According to r2SCAN, NbAgCoNi3 (R3m) has a V/N of 12.4 Å3/atom.

According to PET-OMAD-S (machine-learned potential), delafossite silver aluminium oxide (R-3m) (uniaxial [1-100] strain of -1.5%) has a V/N of 10.9 Å3/atom. In the lab, unstrained AgAlO2 (P63/mmc) shows a volume of 11.09 Å³/atom (diffraction).

According to PBEsol, Ta2V2CN3 (Pm) has a B0 of 338 GPa.

At the SevenNet-l3i5 (machine-learned potential) level, K2SnHfTe4 (P2/m) shows a V/N of 35.2 Å3/atom.

According to BEEF-vdW, LaHfPd2 (P4/mmm) has an electronic density of states near the Fermi level (within about 0.2 eV) of 0.979 states/eV per atom.

At the rSCAN level, HfMnAu4 (P4/mmm) (under 4 GPa pressure) shows a magnetization M of 0.69 μB/atom.

According to PBEsol, PtAlGe (F-43m) has an ω_max(Γ) of the simulation cell of 273.0 1/cm.

According to SCAN+rVV10, LaOsSi3 (I4mm) (-1% (001) biaxial strain) has an electronic density of states near the Fermi level (within about 0.2 eV) of 0.344 states/eV per atom, a strain energy per atom of 2.637 meV/atom and an average in-plane stress (tensile positive) of -2.366 GPa.

At the HSE06 level, ZrGaAl2 (I4/mmm) shows a formation energy per atom of -0.56 eV atom⁻¹.

According to PBEsol, MgYNO (Pmc2_1) has a static εr of 15.6.

According to r2SCAN, ordered Mg0.25Cd0.25Zn0.5Se (Amm2) has a V/N of 25.1 Å3/atom.

At the PET-OMat-S+D3(BJ) (machine-learned potential) level, ordered Cd0.4Zn0.6S0.2Se0.8 (R3m) (-4.5% (11-20) biaxial strain) shows a V/N of 23.2 Å3/atom.

At the r²SCAN+rVV10+SOC level, BeHg6Se5Te2 (R3m) (remark: doubtful: the gap is so narrow that the bands may be crossed or inverted) shows a computed lowest direct bandgap of 0.066 eV.

According to rVV10, ordered GeS1.5Te0.5 (Pmn2_1) (in the Sn2S3Te lattice) has an electronic density of states near the Fermi level (within about 0.4 eV) of 0.462 states/eV per atom.

At the LDA level, ZrVSi (P4/nmm) (in the NbVSi lattice) shows an electronic density of states near the Fermi level (within about 0.2 eV) of 0.443 states/eV per atom.

According to HSE06, Bi2O2Te (I4/mmm) (+1.6% biaxial strain in the (001) plane) (remark: without LO-TO splitting) has an ω_max(Γ) of 377 1/cm.